Computed values

RhRuZr6 (I4/mmm, No. 139) | OFR2 | DOS near EF (about ±0.2 eV): 1.013 states/eV per atom
IrNi7 (Fm-3m, No. 225), uniaxial [001] strain of +1.5% | PBEsol | DOS near EF (about ±0.2 eV): 1.806 states/eV per atom | spin polarization around the Fermi energy: -48.19 % | largest local magnetic moment (spin contribution): 0.780 μB | energy relative to the unstrained structure: 1.343 meV per atom | uniaxial stress (tension positive): 2.747 GPa
Cr2HfN5Ti2 (R3m, No. 160), -3.6% (10-10) biaxial strain | PBEsol | DOS near EF (about ±0.2 eV): 0.342 states/eV per atom | spin polarization around the Fermi energy: -14.33 % | largest local magnetic moment (spin contribution): 1.756 μB | energy relative to the unstrained structure: 42.40 meV per atom | mean biaxial stress (tension positive): -21.14 GPa
Heusler TiCo2Al (Fm-3m), +2% uniaxial strain along [001] | PBEsol | DOS near EF (about ±0.2 eV): 0.575 states/eV per atom | Fermi velocity averaged over the Fermi surface: 2.667 10⁵ m/s | spin polarization around the Fermi energy: 44.35 % | largest local magnetic moment (spin contribution): 0.554 μB | energy relative to the unstrained structure: 2.652 meV per atom | uniaxial stress (tension positive): 3.615 GPa; vs experiment: unstrained TiCo2Al (Fm-3m): ordered moment 0.35 μB (for Co)
CrRh (Pmma, No. 51) | r2SCAN | DOS near EF (about ±0.2 eV): 1.027 states/eV per atom | Fermi velocity averaged over the Fermi surface: 3.514 10⁵ m/s
Ru5Si4Zr (P4/mmm, No. 123) | LDA | DOS near EF (about ±0.2 eV): 0.397 states/eV per atom
Au5Pd (P4/mmm, No. 123) | r2SCAN | DOS near EF (about ±0.2 eV): 0.305 states/eV per atom
Sc2OS2 (P4/nmm), +3.6% biaxial strain in the (001) plane | LDA | DOS near EF (about ±0.2 eV): 0.227 states/eV per atom | energy relative to the unstrained structure: 27.27 meV per atom | mean biaxial stress (tension positive): 7.316 GPa
MnO2 (Pnnm, No. 58), +1% (001) biaxial strain | LDA | DOS near EF (about ±0.2 eV): 0.264 states/eV per atom | largest local magnetic moment (spin contribution): 2.576 μB; vs experiment: unstrained MnO2 (P42/mnm): ordered moment 2.34 μB (for Mn)
Hf6Pb2Rh (P-62m, No. 189), uniaxial [0001] strain of -1% | r2SCAN-L | DOS near EF (about ±0.2 eV): 0.737 states/eV per atom
AlPd6Ta (P4/mmm, No. 123), +2% strain along [001], no Poisson relaxation | revTPSS | DOS near EF (about ±0.2 eV): 0.133 states/eV per atom
Ga2LaPt (Cmmm, No. 65) | rMS-RPBEl | DOS near EF (about ±0.2 eV): 0.535 states/eV per atom
YMnFeGe2 (I-4m2), -0.75% biaxial strain in the (001) plane | LDA | DOS near EF (about ±0.2 eV): 0.523 states/eV per atom | spin polarization around the Fermi energy: -18.42 % | largest local magnetic moment (spin contribution): 2.076 μB | spin-orbit-induced magnetic anisotropy energy (positive for an easy axis): 0.099 meV per atom | Ku: 1.037 MJ/m³ | orbital part of the moment on the most strongly magnetic element: 0.028 μB
Ta2Co2Al (P4/mbm) | r2SCAN+rVV10 | DOS near EF (about ±0.2 eV): 0.589 states/eV per atom
In2Te (Cmcm, No. 63), at 2 GPa | PBEsol | DOS near EF (about ±0.2 eV): 0.408 states/eV per atom
Nb5CuAl4 (P4/mmm) | r2SCAN | DOS near EF (about ±0.2 eV): 0.566 states/eV per atom